{"compound": "SnPbSSe", "space_group": "Pmm2, No. 25", "method": "DFT (r2SCAN)", "volume [Å³/atom]": 27.6}
{"compound": "sc As", "measured": "As (R-3m): volume = 21.53 Å³/atom (diffraction)", "method": "PET-OMAD-S (machine-learned potential)", "volume [Å³/atom]": 19.6}